{"formula": "Cs2Pb2I5Br", "sg": "I4/mmm", "xc": "r2SCAN meta-GGA", "volume [Å³/atom]": 49.3}
{"formula": "BaAl4 intermetallic", "sg": "Immm", "case": "at a (100) biaxial strain of -3%", "xc": "GGA-PBE", "density of states within about 0.4 eV of the Fermi level [states/eV per atom]": 0.296}
{"formula": "3R-gallium selenide", "case": "free-standing 2D crystal, 3L", "xc": "r2SCAN+D3(BJ)", "calculated band gap [eV]": 1.86, "lab value": "GaSe (R3m): band gap = 3.5 eV (film, doped, 1 layer, 77 K, Scanning tunnelling spectroscopy)"}
{"formula": "Ta4As3P", "sg": "C2", "case": "Ge substituting for As (site 2 of 2), 1 in 12", "xc": "r2SCAN+D3(BJ)-ATM", "remark": "doubtful", "substitution energy [eV]": 1.17}
{"formula": "GeCr2SiTe6", "sg": "R3", "case": "neutral Te interstitial, 30-atom cell, from the pure elements", "xc": "rVV10", "formation energy [eV]": 1.93}
{"formula": "Al6AsP3Sb2", "sg": "C2", "xc": "GGA-PBEsol", "remark": "doubtful", "hole mass (harmonic mean over directions) [m_e]": 0.257}
{"formula": "HfZr2CN2(010) slab", "sg": "Immm", "case": "4.6 Å thick", "xc": "WC", "density of states within about 0.2 eV of the Fermi level [states/eV per atom]": 0.370}
{"formula": "cobalt triantimonide skutterudite", "case": "point defect Ru_{Co}, Ru doping level: 12.5%", "xc": "r2SCAN meta-GGA", "lattice constant a [Å]": 9.089, "mean distance from the doped site to its 6 nearest neighbours [Å]": 2.589, "change in volume per atom [%]": 1.233}
{"formula": "niobium monoxide (NbO)", "case": "slab cut parallel to the (110) plane, approximately 8 Å thick, with W on the outermost Nb sites", "xc": "GGA-PBEsol", "density of states within about 0.2 eV of the Fermi level [states/eV per atom]": 0.494}
{"formula": "La2Zn6Ge3 (lanthanum zinc germanide)", "sg": "P-62m", "xc": "LAK", "remark": "doubtful: it includes the strain energy of another functional's geometry", "formation energy [eV/atom]": -0.47}
{"formula": "CdZnPF(11-20) slab", "sg": "P-6m2", "case": "4.0 Å thick", "xc": "revPBE", "remark": "doubtful: it includes the strain energy of another functional's geometry", "surface energy [J/m2]": 0.07}
{"formula": "CoNiAg2Cu4 intermetallic", "sg": "Pm", "xc": "DFT-LDA", "calculated band gap [eV]": 0.00}
{"formula": "Nb3B2 (niobium boride)", "sg": "P4/mbm", "case": "point defect W_{Nb} (6-fold site), 1 out of 18", "xc": "AM05", "remark": "doubtful: it includes the strain energy of another functional's geometry", "substitution energy [eV]": 0.44}
{"formula": "In5PAs4", "sg": "Cm", "case": "neutral P-on-In antisite (site 3 of 5), 30-atom cell", "xc": "r2SCAN meta-GGA", "mean outward shift of the defect site's first shell of neighbours [Å]": -0.106, "largest shift of a host atom [Å]": 0.116}
{"formula": "SnGeBi4S8", "sg": "C2/m", "case": "free-standing 2D crystal, 1 ML", "xc": "rVV10", "electron affinity [eV]": 5.42}
{"formula": "Ga3AlO6", "sg": "Cm", "case": "neutral O vacancy (site 1 of 6), 30-atom cell", "xc": "HSE06@PBE", "calculated widest gap near the Fermi level [eV]": 3.808, "calculated gap between filled and empty levels [eV]": 3.808, "lab value": "Al0.5Ga1.5O3 (alloy, monoclinic beta, C2/m): band gap = 5.15 eV (film, XPS energy loss onset)"}
{"formula": "hafnium nitride (HfN)", "sg": "P6_3/mmc", "case": "(10-10) slab, 5.4 Å thick", "xc": "GGA-PBE", "density of states within about 0.2 eV of the Fermi level [states/eV per atom]": 0.287}
{"formula": "Sr2ZrTiO6", "sg": "I4/m", "case": "(100) surface, 8.4 Å film", "xc": "GGA-PBEsol", "surface energy [J/m2]": 1.14}
{"formula": "InGaSSe", "case": "Zn substituting for Ga in a sheet, 1 in 9", "xc": "HSE06 hybrid DFT", "remark": "doubtful", "ionization potential [eV]": 6.46}
{"formula": "ordered Sn0.2Si0.8C", "sg": "R3m", "case": "neutral point defect Sn_{Si} (site 3 of 4), 30 atoms per supercell, pure elements as reference", "xc": "GGA-PBE", "formation energy [eV]": 2.34}
{"formula": "Cd3SSeTe", "sg": "Imm2", "xc": "Stillinger-Weber (force field)", "volume [Å³/atom]": 28.6}
{"formula": "WC-type zirconium monotelluride(11-20) slab", "case": "11.4 Å thick", "xc": "GGA-PBEsol", "density of states within about 0.2 eV of the Fermi level [states/eV per atom]": 0.598}
{"formula": "fcc nickel(001) slab", "case": "21.1 Å thick", "xc": "GGA-PBE", "work function [eV]": 4.92, "lab value": "work function = 5.22 eV ((001) face)"}
{"formula": "MoSeTe", "sg": "P6_3mc", "case": "free-standing 2D crystal, 2L", "xc": "PBE0", "remark": "doubtful", "electron affinity [eV]": 3.08}